Simulation summary

- rocksalt VN: GFN1-xTB (tight binding) atomic volume 8 Å³/atom [lab value: volume = 8.79 Å³/atom (diffraction)]
- rhombohedral ordered Cd0.6Zn0.4S0.8Se0.2 in R3m: PET-OMat-S (machine-learned potential) K0 55 GPa
- rhombohedral GeSb2Te4 in R-3m, (0001) plane strained biaxially by -1%: MACE-MPA-0 (machine-learned potential) strain energy 0.795 meV atom⁻¹, mean in-plane stress (negative in compression) -0.419 GPa
- tetragonal ordered Zr0.75Ti0.25O2 in P-4m2, P = 2 GPa: MACE-MPA-0 (machine-learned potential) atomic volume 11 Å³/atom
- hexagonal VPtSi in P63/mmc, (0001) plane strained biaxially by -0.75%: GGA-PBEsol strain along the (0001) plane normal 0.747 %
- orthorhombic Ti2Cr2AgCuS8 in Imm2, +3% [100] uniaxial strain: CHGNet 0.3.0 (machine-learned potential) atomic volume 19 Å³/atom
- monoclinic Co4YLaP4 in C2/m, (001) plane strained biaxially by -2%: SevenNet-0 (machine-learned potential) atomic volume 14 Å³/atom
- triclinic ordered Sn0.5Si0.25Ge0.25Se2 in P-1, P = 2 GPa: GGA-PBEsol D(E) averaged from about 0.4 eV below to about 0.4 eV above EF 0.267 states/eV per atom
- triclinic Al2Ga3InP2As4 in P1, +2% strain along the [100] axis, no transverse cell relaxation: PET-OMat-S (machine-learned potential) strain energy 3.339 meV atom⁻¹, uniaxial stress (+ tensile, − compressive) 2.280 GPa
- tetragonal Al2Ni in I4/mmm: DFT-LDA D(E) averaged from about 0.2 eV below to about 0.2 eV above EF 0.265 states/eV per atom, mean Fermi speed 7.991 10⁵ m/s
- monoclinic Si4CSn3 in Pm, P = 0.5 GPa: r²SCAN theoretical E_gap 0.0 eV
- rutile GeO2: GW (G₀W₀@PBE) theoretical E_gap 3.6 eV [lab value: band gap = 4.68 eV (rutile)]
- hexagonal HfWS3Te in P-6m2: DFT-LDA (remark: doubtful: it includes the strain energy of another functional's geometry) formation energy from the elements -0.9 eV per atom
- trigonal TaZrSe4 in P-3m1: r2SCAN+rVV10 D(E) averaged from about 0.2 eV below to about 0.2 eV above EF 0.405 states/eV per atom
- LiLu2Pt in Fm-3m, -0.8% uniaxial strain along [001]: GGA-PBEsol D(E) averaged from about 0.2 eV below to about 0.2 eV above EF 0.699 states/eV per atom, mean Fermi speed 3.167 10⁵ m/s, strain energy 0.446 meV atom⁻¹, uniaxial stress (+ tensile, − compressive) -0.834 GPa
- tetragonal CuRbO in I4/mmm, I-4m2 symmetry prior to optimization: revPBE+D3(BJ) theoretical smallest direct gap 1.331 eV